crystal & space group & case & functional & remark & theoretical band gap E$_{g}$ [eV] & experiment \\
\hline
GeSi$_{2}$ & P$\bar{3}$m1, no. 164 & - & GFN1-xTB (tight binding) & - & 0.43 & - \\
gallium nitride GaN & P4$_{2}$/mnm, no. 136 & - & HSE06 & - & 3.19 & GaN (P63mc): band gap = 3.44 eV (direct) \\
ordered Rb$_{0.75}$Na$_{0.25}$I$_{2}$ & Cm, no. 8 & - & DD-RSH-CAM+SOC & - & 2.22 & - \\
PtO2 & Pa-3 & - & HSE06 & - & 1.34 & PtO2 (P-3m1): band gap = 1.8 eV (nanostructure, quoted from Jin et al.) \\
Sr$_{4}$Br$_{3}$ClI$_{4}$ & P1, no. 1 & - & HSE06 & - & 5.03 & - \\
sphalerite-type CdTe & - & under biaxial strain of +2% in the (110) plane, other dimensions fixed & LAK & - & 1.13 & unstrained CdTe (β, F-43m): band gap = 1.44 eV (300 K) \\
CsK2Sb & Fm-3m & - & HSE06 & - & 1.59 & band gap = 1.0 eV (cubic, p-type photocathode) \\
Ti6Nb2VZn3 & Cmmm & -2.4% biaxial strain in the (001) plane & HISS & - & 0.00 & - \\
TiPtS2Se2 & P3m1 & -2% uniaxial strain along [1-100] & LDA & - & 0.00 & - \\
Al2S2Te & I41md & on the lattice of Ga2S2Te & PBE0 & - & 4.25 & - \\
intermetallic VNb$_{2}$ & I4/mmm, no. 139 & in the VW$_{2}$ lattice & r2SCAN & - & 0.00 & - \\
AuZn5 & P-62m & -0.5% biaxial strain in the (0001) plane & r2SCAN+rVV10 & - & 0.00 & - \\
zirconium titanium tin silicide Zr$_{3}$Ti$_{3}$Sn$_{2}$Si & P$\bar{6}$2m, no. 189 & - & LDA & - & 0.00 & - \\
intermetallic Ta$_{4}$Au & Fmmm, no. 69 & biaxial ε$_{∥}$ = -2%, (010) plane & HSE06 & - & 0.00 & - \\
TiRuAl2 & F-43m & at 12 GPa & PBEsol & - & 0.60 & - \\
intermetallic NiCu$_{2}$Sn$_{4}$ & C2/m, no. 12 & -1% axial strain in the [001] direction & HSE06 & - & 0.00 & - \\
Ba$_{2}$H$_{2}$Br$_{3}$Cl & Pm, no. 6 & - & DD-r2SCANH & - & 7.37 & - \\
BaCaGa & I4mm & - & PBEsol & - & 0.00 & - \\
intermetallic Ba$_{2}$Ni & R$\bar{3}$m, no. 166 & - & HISS & - & 0.00 & - \\
CsRbLi2I4 & Imm2 & +1% biaxial strain in the (100) plane & HSE06 & - & 4.60 & - \\
ScTaO4 & I-4m2 & -0.75% uniaxial strain along [001] & LDA & - & 2.66 & - \\
Ba$_{2}$SrH$_{3}$O$_{3}$Br$_{3}$ & R3, no. 146 & - & HSE06 & - & 5.52 & - \\
lithium cadmium tin sulfide Li$_{2}$CdSnS$_{4}$ & I$\bar{4}$2m, no. 121 & biaxial ε$_{∥}$ = +1.5%, (001) plane & RS-DDH & - & 3.33 & unstrained Li2CdSnS4 (orthorhombic, Pmn21): band gap = 3.26 eV \\
Hf3ZrO8 & P-4m2 & -0.75% biaxial strain in the (100) plane & WC & - & 4.29 & - \\
hafnium platinum boride HfPt$_{2}$B$_{2}$ & I4/mmm, no. 139 & - & r2SCAN+rVV10 & - & 0.00 & - \\
CoMn2Ni & P4/mmm & on the lattice of CoPt2Ni & HISS & - & 0.00 & - \\
SiC & Cm, no. 8 & - & HSE06 & - & 0.00 & SiC (6H, P63mc): band gap = 3.03 eV (0 K, indirect) \\
Mo$_{3}$AlCN & P$\bar{3}$m1, no. 164 & - & WC & - & 0.00 & - \\
Ca$_{2}$Cu$_{2}$AsSb & Amm2, no. 38 & - & HSEsol & doubtful & 0.31 & - \\
Sn7Se2Te5 & C2/m & +4.5% shear strain between [100] and [010] & PBEsol & - & 0.00 & - \\
Be3RuTi4 & Im-3m & - & PBEsol & - & 0.00 & - \\
ordered AlP$_{0.5}$As$_{0.5}$ & P3m1, no. 156 & biaxial ε$_{∥}$ = +1.2%, (0001) plane & HSE06 & - & 2.39 & - \\